{"formula": "ErGeNbO₆", "sg": "P312", "xc": "PET-OMat, quasi-harmonic to first order, on a structure that the potential relaxed and DFT didn't", "αL (directional avg., 300 K, ML potential) [×10⁻⁶ K⁻¹]": 6.6, "linear thermal expansivity α averaged over 300–1000 K with a machine-learned force field [×10⁻⁶ K⁻¹]": 7.9, "MLIP-predicted mode-averaged Gruneisen parameter at room temperature": 1.14, "thermal pressure coefficient αK_T at room temperature (MLIP) [MPa/K]": 2.92, "MLIP-predicted coefficient of thermal expansion αa at room temperature [×10⁻⁶ K⁻¹]": 4.3, "b-axis CTE at room temperature (ML potential) [×10⁻⁶ K⁻¹]": 4.3}
{"formula": "Rb2LiRhH6", "sg": "P-3m1", "xc": "r²SCAN+rVV10", "density ρ [g/cm^3]": 3.26, "formation energy with respect to competing phases [meV atom⁻¹]": -45, "cohesive energy (E_coh) [eV/atom]": 2.79}
{"formula": "Pd2BeSi", "sg": "Fm-3m", "xc": "r2SCAN", "net magnetization [μB/atom]": 0.00}
{"formula": "vacancy-ordered double perovskite rubidium hexaiodoplatinate", "xc": "r²SCAN+rVV10", "calculated minimum direct band gap [eV]": 0.48, "experimental value": "optical gap 1.33 eV (powder)"}
{"formula": "N₂SeZr₂", "sg": "P6₃/mmc", "xc": "r2SCAN", "remark": "without LO-TO splitting", "maximum zone-center phonon frequency (no LO-TO splitting) [cm-1]": 647}
{"formula": "F₄FeITl₂", "sg": "P2₁/c", "xc": "r2SCAN", "average volume per atom [Å3/atom]": 20.4}
{"formula": "Ni₃Si₄Zn₂", "sg": "P3̄m1", "xc": "r2SCAN", "net magnetization [μB/atom]": 0.00}
{"formula": "rubidium tetrafluoroaluminate", "sg": "Amm2", "xc": "r2SCAN", "net magnetization [μB/atom]": 0.00}